First-principles data

- CsRbSr₂Cl₆ [Cmmm, #65]: r2SCAN meta-GGA enthalpy of formation -2.59 eV per atom
- Ba₅ZnIn₂ (010) surface [Pbam, #55], 21.2 Å film: HSE06 hybrid DFT calculated bandgap 0.00 eV
- HfCo₄Zn₈ [C2/m, #12]: DFT-LDA electronic density of states near the Fermi level (within about 0.4 eV) 0.775 states/eV per atom, spin polarization P close to the Fermi level -29.15 %, highest spin magnetic moment among all atomic sites 0.909 Bohr magnetons
- La₂InGa (110) surface [P4/mmm, #123], 10.7 Å film: optB88-vdW (remark: doubtful: it includes the strain energy of another functional's geometry) surface energy per unit area 0.92 J m-2
- Zr2Pt2AlBi [I-42d]: r2SCAN+SOC hole eff. mass (directional harmonic avg.) 0.588 m₀
- SnS [Cmc2₁, #36], freestanding sheet, 1 layer: HISS calculated bandgap 2.47 eV; vs observed: SnS (Pnma): optical gap = 1.81 eV (film, 2 layers, 0.8 nm, optical absorbance)
- La2Ni3 [Cmce], (110) surface, 4.4 Å film: vdW-DF (remark: doubtful: it includes the strain energy of another functional's geometry) surface energy per unit area 0.92 J m-2
- Hf₂Nb₂VC₅ [R3̄m, #166], Nb-site Mo (Mo_Nb), 1 in 8: r2SCAN+D3(BJ) (remark: doubtful: the cells may differ in a second way, such as a distortion that only some of them made, so their differences needn't come from the stated change) electronic density of states near the Fermi level (within about 0.4 eV) 0.292 states/eV per atom
- Zr₃GeO₈ [I4̄2m, #121], Zr-site Ca (Ca_Zr) (8-fold site), 1 in 6: r2SCAN+rVV10 net magnetic moment of the simulation cell (spin only) 2 Bohr magnetons, highest spin magnetic moment among all atomic sites 0.237 Bohr magnetons
- KCaBrI2 [P21/m]: GGA-PBEsol CBM effective mass 0.75 m₀
- MgTi₂Nb (110) surface [P4/mmm, #123], 11.7 Å film: r2SCAN meta-GGA average distance from each atom to its closest neighbor 2.768 Å, height difference between the highest and lowest nuclei in the film 9.387 Å, minimum atomic pair distance r_min 2.651 Å
- NiCuSn₂ [Pmma, #51], neutral Ni vacancy defect (Vac_Ni), 32-atom cell: HSE12 electronic density of states near the Fermi level (within about 0.4 eV) 0.333 states/eV per atom
- Mg₂Hg₃Te₅ [F222, #22]: HSE06 hybrid DFT calculated bandgap 1.03 eV
- Zr₃AgZn₂ [P4/mmm, #123], neutral Zn vacancy defect (Vac_Zn), 24-atom cell: GGA-PBEsol electronic density of states near the Fermi level (within about 0.4 eV) 0.858 states/eV per atom
- AgCu₃In₄Te₈ [P1, #1], Cu-site Ni (Ni_Cu) (site 1 of 3), 1 in 6: r2SCAN meta-GGA a-axis length 6.293 Å, unit cell dimension b 7.719 Å, cell length c 11.76 Å, ⟨d⟩ from the doped site to its 4 NNs 2.558 Å, volume change per atom -0.207 %
- LiScAs₂O₇ [C2, #5]: HSE06 hybrid DFT a-axis length 6.797 Å, unit cell dimension b 8.568 Å, cell length c 4.864 Å; vs observed: a = 6.79, b = 8.532, c = 4.845 Å (single crystal, 293 K, single-crystal X-ray diffraction, on the paper's own axes)